DFT results

formula & space group & system & method & remark & result & observed \\
\hline
Co$_{2}$TaIn & Fm$\bar{3}$m & - & r²SCAN & - & net moment 0.50 μB per atom & - \\
LaTcSi & P2$_{1}$3 & - & r²SCAN & - & energy of formation -0.34 eV per atom & - \\
cadmium sulfate & Cmcm, #63 & gap: HSE06, wavelength: 589, thickness: 500 & r2SCAN with independent particles and HSE06's gap, at long wavelengths & - & long-wave refractive index by independent particles 1.71; long-wave birefringence by independent particles 0.017 & - \\
YbRh & Pm-3m & - & r2SCAN+rVV10 & - & net moment 0.29 μB per atom & - \\
LaTi$_{2}$Rh & Cmcm & - & r²SCAN & the magnetic order is undecided & net moment 0.00 μB per atom & - \\
silicon–germanium containing 27% germanium and 10^20.2 aluminum atoms/cm³, annealed at 300 °C following growth at 600 °C in a hydrogen ambient of 10^−1 bar & - & - & HSE (25% exact exchange in Si, 33% in Ge) defect energies in mass action & - & log10 of the holes per cm³ 20.20; supersaturation 0.530 eV & - \\
NaTaTe$_{2}$ & P6$_{3}$/mmc & - & r2SCAN+rVV10 & - & energy of formation -0.63 eV per atom & - \\
Rb$_{2}$Ac$_{2}$Bi$_{2}$O & I4/mmm & - & r2SCAN+rVV10 & - & net moment 0.00 μB per atom & - \\
CaY$_{2}$O$_{4}$ & Fd$\bar{3}$m & - & r²SCAN & - & energy of formation -3.63 eV per atom & - \\
α-UOF$_{4}$ & - & - & HSE & - & calculated band gap 4.76 eV & - \\
CuTcO$_{4}$ & I$\bar{4}$ & - & r²SCAN & - & electronic permittivity by r2SCAN 6.78 & - \\
Ra$_{2}$HgP$_{2}$ & Ibam & - & HSE & - & calculated least direct gap 1.36 eV & - \\
ErGa$_{2}$Al$_{2}$ & I4/mmm & - & r²SCAN & 4f moments left out & net moment 0.00 μB per atom & - \\
Li$_{2}$GeTeO$_{6}$ & R3 & - & r²SCAN & - & calculated least direct gap 2.80 eV & band gap 4.65 eV (powder, diffuse reflectance) \\
K2CdThO4 & P2/m & - & r²SCAN & - & volume 16.9 Å³ per atom & - \\
ScCoSb & F$\bar{4}$3m & - & r²SCAN & - & net moment 0.00 μB per atom & - \\